{"formula": "triclinic RbTlIn₃Br₅", "sg": "P1, triclinic", "xc": "HSE06", "computed minimum direct energy gap [eV]": 2.55}
{"formula": "monoclinic Tl₂Sn₂Te₃", "sg": "C2/m, monoclinic", "xc": "HSE06", "computed minimum direct energy gap [eV]": 0.81}
{"formula": "triclinic Sn₂SiSF₆", "sg": "P1, triclinic", "xc": "HSE06", "computed minimum direct energy gap [eV]": 3.59}
{"formula": "half-Heusler ZrCoAs", "xc": "HSE06", "computed minimum direct energy gap [eV]": 2.64}
{"formula": "GaBO2Te", "sg": "C2", "xc": "r²SCAN", "computed minimum direct energy gap [eV]": 2.00}
{"formula": "rhombohedral NaCa₄Al₃O₉", "sg": "R3̄, rhombohedral", "xc": "HSE06", "computed minimum direct energy gap [eV]": 4.60}
{"formula": "orthorhombic YBeCCl", "sg": "Pmmn, orthorhombic", "xc": "HSE06+D3", "computed minimum direct energy gap [eV]": 0.39, "crystal density [g/cm3]": 4.09, "energy relative to competing phases [meV atom⁻¹]": 199}
{"formula": "triclinic GaB₂F₇", "sg": "P1, triclinic", "xc": "HSE06", "computed minimum direct energy gap [eV]": 6.84}
{"formula": "Bi2IrSe4Cl", "sg": "C2/m", "xc": "HSE06", "computed minimum direct energy gap [eV]": 1.13}
{"formula": "monoclinic lead zirconate titanate 50/50", "sg": "Cm, monoclinic", "xc": "HSE06", "computed minimum direct energy gap [eV]": 3.85}
{"formula": "tetragonal strontium niobium oxynitride", "sg": "I4cm, tetragonal", "xc": "HSE06", "computed minimum direct energy gap [eV]": 2.77, "experimental value": "SrNbO2N (perovskite, I4/mcm): band gap 1.8 eV (powder, UV-vis diffuse reflectance spectroscopy)"}
{"formula": "orthorhombic Li₂SrNF", "sg": "Cmcm, orthorhombic", "xc": "r²SCAN+rVV10", "computed minimum direct energy gap [eV]": 1.67}